DFT results

When Sr₂RuTaO₆ (P4/mmm) is calculated with SevenNet-l3i5 (machine-learned potential), the formation energy is -2.43 eV per atom.

We ran PET-OMat-S (machine-learned potential) on cubic Cu2Se (Fm-3m) and found that its formation energy is 0.02 eV per atom. In the lab, Cu2Se (Fm-3m) shows a formation enthalpy of -55 kJ/mol (α cubic).

We ran DFT (r2SCAN) on TiNbCN (R3m) (remark: doubtful: it includes the strain energy of another functional's geometry) and found that its formation energy is -1.27 eV per atom.

We ran DFT (PBE) on Mo₆NiSe₈ (R3̄) (remark: doubtful: it includes the strain energy of another functional's geometry) and found that its formation energy is -0.35 eV per atom.

When YSn₂ (Cmce) is calculated with DFT (PBEsol), the formation energy is -0.55 eV per atom. Experimentally, YSn2 (Cmcm) has a formation enthalpy of -194.5 kJ/mol, or -0.6721 eV/atom (direct isoperibol calorimetry).

We ran MACE-MPA-0 (machine-learned potential) on ScYO₃ (R32) and found that its formation energy is -3.64 eV per atom.

We ran DFT (PBEsol) on Ni4GeSi3 (Pm) (remark: doubtful: it includes the strain energy of another functional's geometry) and found that its formation energy is -0.52 eV per atom.

When Nb2GaC MAX phase (P63/mmc) is calculated with DFT (PBEsol), the formation energy is -0.62 eV per atom.

We ran DFT (LDA) on In2GaSb3 (I-4m2) and found that its formation energy is -0.10 eV per atom.

We ran DFT (PBE) on AgNiCu₂Al₄ (Pmmm) (remark: doubtful: it includes the strain energy of another functional's geometry) and found that its formation energy is -0.22 eV per atom.

When ordered ScIn₀.₅Al₀.₅O₃ (R3) (ordered R3 structure with 54% unlike-atom pairs) is calculated with rSCAN (remark: doubtful: it includes the strain energy of another functional's geometry), the formation energy is -3.20 eV per atom.

When an ultrathin sheet of Mo₃SnSe₈ is calculated with vdW-DF-C09, the formation energy is -0.32 eV per atom.

When ScVS₂Se₂ (P3m1) is calculated with DFT (LDA) (remark: doubtful: it includes the strain energy of another functional's geometry), the formation energy is -1.06 eV per atom.

When Ge2SbGaTe5 (P3m1) (P3m1 order with 30% unlike pairs) is calculated with DFT (LDA), the formation energy is -0.11 eV per atom.

We ran DFT (PBEsol) on Pb₃MgSnS₅ (I4mm) and found that its formation energy is -0.67 eV per atom.

We ran MACE-MPA-0 (machine-learned potential) on CdPbSSe (P3m1) and found that its formation energy is -0.51 eV per atom.

When RbCu₃S₂ (C2/m) is calculated with DFT (PBE) (remark: doubtful: it includes the strain energy of another functional's geometry), the formation energy is -0.44 eV per atom.

When TiNbNi₄Al₂ (R3̄m) is calculated with DFT (PBE), the formation energy is -0.53 eV per atom.

When WSeTe (P6₃mc) is calculated with DFT (LDA) (remark: doubtful: it includes the strain energy of another functional's geometry), the formation energy is -0.32 eV per atom.

When VWCN (Pmm2) is calculated with PET-MAD-S 1.6 (machine-learned potential), the formation energy is -0.60 eV per atom.

When Ge₅C₃ (Amm2) is calculated with rVV10 (remark: doubtful: it includes the strain energy of another functional's geometry), the formation energy is 0.87 eV per atom.

When RbLaHf₂O₆ (P4/mmm) is calculated with WC, the formation energy is -3.30 eV per atom.

We ran DFT (PBEsol) on GeZrO4 (Cmmm) (remark: doubtful: it includes the strain energy of another functional's geometry) and found that its formation energy is -2.53 eV per atom.

When Pt3In7 (Im-3m) is calculated with DFT (LDA), the formation energy is -0.46 eV per atom.